{"formula": "Ga4NAs3", "sg": "I-42m", "xc": "DFT-LDA", "calculated VBM–CBM gap [eV]": 0.21}
{"formula": "CsW3Cl9", "sg": "P-3", "case": "-0.8% biaxial strain in the (0001) plane", "xc": "r²SCAN", "out-of-plane strain ε_⊥ for the (0001) orientation [%]": 0.563}
{"formula": "zinc germanium nitride", "sg": "#156", "xc": "PET-MAD-S 1.6+D3(BJ) (machine-learned potential)", "atomic volume [Å³/atom]": 11.4, "observed": "ZnGeN2 (Pna21): volume = 11.40 Å³/atom (diffraction)"}
{"formula": "tantalum nitride", "sg": "#186", "xc": "r²SCAN", "DOS within ~0.2 eV of E_F [states/eV per atom]": 0.172, "⟨v_F⟩ [10⁵ m/s]": 2.561}
{"formula": "Zr2HfO6", "sg": "P-3m1", "xc": "MACE-MPA-0 (machine-learned potential)", "atomic volume [Å³/atom]": 11.3}
{"formula": "VBrCl", "sg": "#8", "case": "[100] axis strained uniaxially by +1%", "xc": "PBE+D3(BJ)", "lattice parameter a [Å]": 6.107, "unit-cell parameter b [Å]": 3.671, "lattice parameter c [Å]": 5.990, "mass density [g/cm^3]": 4.115, "average nearest-neighbour interatomic distance [Å]": 2.516, "shortest Br nearest-neighbour distance [Å]": 2.587}
{"formula": "Hf3GeO8", "sg": "#111", "case": "fixed Hf3ZrO8 cell", "xc": "PBE0", "calculated direct gap E_g,dir [eV]": 6.469}
{"formula": "AgNaSe", "sg": "#129", "xc": "revPBE", "remark": "doubtful: the gap is so narrow that the bands may be inverted", "electron effective mass m* [m_e]": 0.07}
{"formula": "IrMn3N", "sg": "#221", "case": "(001)-plane biaxial strain: +1%", "xc": "SevenNet-0 (machine-learned potential)", "E_strained − E_unstrained [meV atom⁻¹]": 0.774, "mean in-plane stress (negative in compression) [GPa]": 1.095}
{"formula": "tungsten ditelluride", "case": "two-dimensional structure", "xc": "revPBE", "calculated direct gap E_g,dir [eV]": 1.009}
{"formula": "titanium monosilicide", "sg": "#65", "xc": "GGA-PBE", "formation energy per atom [eV atom⁻¹]": -0.53, "observed": "TiSi (Pnma): formation enthalpy = -159 kJ/mol"}
{"formula": "B2NP", "sg": "#187", "xc": "PBE+D3(BJ)", "formation energy per atom [eV atom⁻¹]": 0.18}